{"formula": "Zn5S3SeTe", "sg": "Imm2", "xc": "r2SCAN", "lowest zone-center optical phonon frequency (negative if imaginary) [1/cm]": 50.31, "direction-averaged lattice contribution to the thermal conductivity at 300 K [W m⁻¹ K⁻¹]": 12.20, "isotropic average of the lattice thermal conductivity tensor at 300 K in the absence of isotopic disorder [W m⁻¹ K⁻¹]": 12.74}
{"formula": "CdPbSb2", "sg": "I-42d", "xc": "TM", "remark": "doubtful: it includes the strain energy of another functional's geometry", "formation enthalpy [eV per atom]": 0.20}
{"formula": "TaNi2Ga", "sg": "P4/mmm", "xc": "r2SCAN", "D_calc [g/cm3]": 11.82, "avg. NN distance rNN [Å]": 2.521, "cell length a [Å]": 2.799, "c-axis lattice parameter [Å]": 6.597, "mean distance d_avg of the 12 nearest atoms from the Ta site [Å]": 2.733}
{"formula": "BaSrCu2Ga2", "sg": "P-3m1", "xc": "MACE-MPA-0 (machine-learned potential)", "B0 [GPa]": 37}
{"formula": "Hg8S6TeSe", "sg": "Pm", "xc": "HSE06", "remark": "doubtful: the gap is so narrow that the bands may be inverted", "electron effective mass m* [mₑ]": 0.03}
{"formula": "rock-salt zirconium nitride", "case": "-2.4% [001] uniaxial strain", "xc": "HSE06", "density of states within about 0.2 eV of the Fermi energy [states/eV per atom]": 0.268, "average Fermi velocity [10⁵ m/s]": 12.19, "strain energy per atom [meV per atom]": 13.52, "longitudinal stress in uniaxial tension (+) or compression (−) [GPa]": -15.40}
{"formula": "PtNiAl2", "sg": "Fm-3m", "xc": "HSE06", "remark": "doubtful: it includes the strain energy of another functional's geometry", "formation enthalpy [eV per atom]": -0.94}
{"formula": "niobium monoxide (NbO)", "sg": "Pm-3m", "case": "+0.5% [111] uniaxial strain", "xc": "WC", "volume [Å³ per atom]": 12.4, "expt.": "unstrained NbO (Pm-3m): volume = 12.44 Å³/atom (diffraction)"}